DFT results

1. Rb2CsAsF6 in R3: PBEsol computed direct band gap 4.665 eV
2. SnFe2I6 in C2/m: r2SCAN+rVV10 volumetric mass density 5.230 g/cm^3, average nearest-neighbour interatomic distance 2.851 angstrom, lattice parameter a 17.81 angstrom, b 4.185 angstrom, c 8.662 angstrom, lattice parameter β (conventional cell) 102.8 °
3. W3Nb in Immm, under an applied pressure of 2 GPa: r²SCAN longest W bond length in the first coordination shell 2.783 angstrom, ΔV/V0 -0.700 %
4. ordered Ta0.5Nb0.5W in P2/m: PBEsol DOS near EF (about ±0.2 eV) 0.706 states/eV per atom, ⟨vF⟩ 5.732 10⁵ m/s, arithmetic mean of the Voigt and Reuss shear moduli 82.73 GPa, Hill-averaged Young's modulus 224.1 GPa, ħω_p (directional average) 7.691 eV, orientationally averaged ρλ figure of merit 6.944 10⁻¹⁶ Ω m²
5. MnFe2Pb3 in Cmmm: HSE06 lowest zone-center optical phonon frequency (negative if imaginary) 47.17 1/cm
6. CdBeO2 in P-4m2: WC (remark: doubtful: it includes the strain energy of another functional's geometry) E − E(Pmn21) 74.76 meV per atom
7. CuAlS2 in P63/mmc, +2.4% uniaxial strain along [11-20]: GAM (remark: without LO-TO splitting) maximum zone-center phonon frequency (no LO-TO splitting) 458 1/cm; vs observed: unstrained CuAlS2 (I-42d): highest zone-centre phonon 446 cm⁻¹ (single crystal, 300 K, Raman scattering)
8. ZnPt2Y in I4/mmm: PBEsol lowest zone-center optical phonon frequency (negative if imaginary) 87.44 1/cm, basal-plane resistivity due to electron-phonon scattering at 300 K 23.28 uOhm cm, phonon-induced electrical resistivity in the c direction at 300 K 7.005 uOhm cm, electron-phonon coupling constant λ 0.297, average distance an electron travels between collisions at 300 K 11.65 nm
9. Cu2RhTa in I4/mmm: PET-MAD-S 1.6 (machine-learned potential) C44 109.4 GPa, VRH Poisson's ratio 0.342, polycrystalline longitudinal sound velocity 4.813 km s⁻¹, shear sound speed (polycrystalline) 2.360 km s⁻¹, θD from elastic constants 330.3 K
10. InB4P3As2 in R3m, under an applied pressure of 1.5 GPa: SevenNet-0 (machine-learned potential) lowest zone-center optical phonon frequency (negative if imaginary) -29.70 1/cm
11. ordered Sn0.5Ge0.5 in Pmma, under an applied pressure of 4 GPa: r²SCAN DOS near EF (about ±0.2 eV) 0.046 states/eV per atom
12. WVP2 in Pmc21: N12 ΔHf -0.83 eV/atom
13. B2 CoAl: PBEsol (remark: doubtful) mean atomic volume 11.2 Å^3/atom
14. Ge2Si3C2 in R3m, under an applied pressure of 4 GPa: MACE-MPA-0 (machine-learned potential) mean atomic volume 14.5 Å^3/atom
15. Ag2Cs3Cl2Br3 in I4/mmm, +1% uniaxial strain parallel to [110]: PBEsol mean atomic volume 35.7 Å^3/atom
16. AlInMgTe4 in I-4, +2% uniaxial strain parallel to [100]: PET-OMat-S (machine-learned potential) mean atomic volume 35.2 Å^3/atom
17. Cd2AsI in I-42d, at the lattice parameters of Cd2AsBr: HISS (remark: without LO-TO splitting) maximum zone-center phonon frequency (no LO-TO splitting) 274 1/cm
18. In4NPAs2 in I-4: PET-OMAD-S+D3(BJ) (machine-learned potential) mean atomic volume 23.1 Å^3/atom
19. Nb3Mo2Ru in P4/mmm, on the lattice of V3Mo2Ru: PBEsol room-temperature resistivity 7.8 uOhm cm
20. Rb3PSe4 in I-43m, on the lattice of Rb3SbSe4: HSE06 average nearest-neighbour interatomic distance 2.679 angstrom, avg. NN distance at the P site (4 neighbors) 2.220 angstrom
21. PdBa2Se in R-3m: MACE-MPA-0 (machine-learned potential) compression modulus 32 GPa
22. Nb2Au in P4/nmm: MACE-MPA-0 (machine-learned potential) mean atomic volume 18.0 Å^3/atom
23. CuRu5 in P-6m2: PBEsol (remark: without LO-TO splitting) maximum zone-center phonon frequency (no LO-TO splitting) 274 1/cm
24. MgCu2SnSe4 in P-42m: HSE06 (remark: doubtful) computed bandgap energy 0.49 eV